With DFT-PBE, we obtain for Mg2B2O5 (space group P-1) a formation enthalpy of -2.62 eV/atom.
With DFT-HSE06, we obtain for tetragonal BaWO4 a cell volume per atom of 17.0 Å³ per atom.
With DFT-r2SCAN, we obtain for Pr7Ir2Sb2P4 (space group P-3m1) a density of 7.03 g cm⁻³.
Calculations on FeF4 (space group I4/mmm) with r2SCAN+U yield a largest site-resolved magnetic moment of 3.17 μB, a Js of 0.00 T and an energy gain of the FM state over the most stable alternative spin configuration of -31 meV per magnetic atom.
With DFT-HSE06, we obtain for Sr2BN2Br (space group R-3m, #166) a calculated direct band gap of 4.03 eV.
Calculations on Pt3Zn2S2 (space group R-3m, #166) with DFT-r2SCAN yield a shear modulus G of 38 GPa and a Young's modulus (Y) of 102 GPa.
With DFT-HSE06, we obtain for delafossite NdCuO2 (remark: 4f levels left out) a calculated band gap Eg of 3.83 eV. Measurements on it find an optical gap of 3.14 eV (powder).
With DFT-r2SCAN, we obtain for Ba2Zn(BO3)2 (space group R-3m, #166) a density of 5.53 g cm⁻³, a formation energy with respect to competing phases of 22 meV per atom and a cohesive energy Ec of 5.90 eV/atom.
Calculations on AgZr3Te6 (space group R-3, #148) with r2SCAN+rVV10 yield a magnetic moment per atom of 0.00 Bohr magnetons per atom.
With DFT-r2SCAN, we obtain for KNaNi2F6 (space group Pmc21, #26) a largest site-resolved magnetic moment of 1.68 μB, a Js of 0.00 T and an energy gain of the FM state over the most stable alternative spin configuration of -90 meV per magnetic atom.
Calculations on Ag2ScVS4 (space group Pmma) with DFT-r2SCAN yield a largest site-resolved magnetic moment of 1.71 μB, a Js of 0.00 T and an energy gain of the FM state over the most stable alternative spin configuration of -4 meV per magnetic atom.
With HSE06+D3, we obtain for Pt2SBr2 (space group I-4m2, #119) a cell volume per atom of 22.2 Å³ per atom.
With DFT-PBE, we obtain for Pr2BeSiB6 (space group Amm2, #38) a cell volume per atom of 12.8 Å³ per atom.
With DFT-PBE, we obtain for K3CuGe4 (space group P-4m2) a cell volume per atom of 30.9 Å³ per atom.
Calculations on Ti2Tc (space group I4/mmm, #139) with DFT-PBEsol yield a magnetic moment per atom of 0.00 Bohr magnetons per atom.
With DFT-PBE, we obtain for Gd2MgZn (space group Fm-3m) a density of 6.56 g cm⁻³, a formation energy with respect to competing phases of 36 meV per atom, a cohesive energy Ec of 2.69 eV/atom and a density of states at the Fermi level of 1.10 per eV per atom.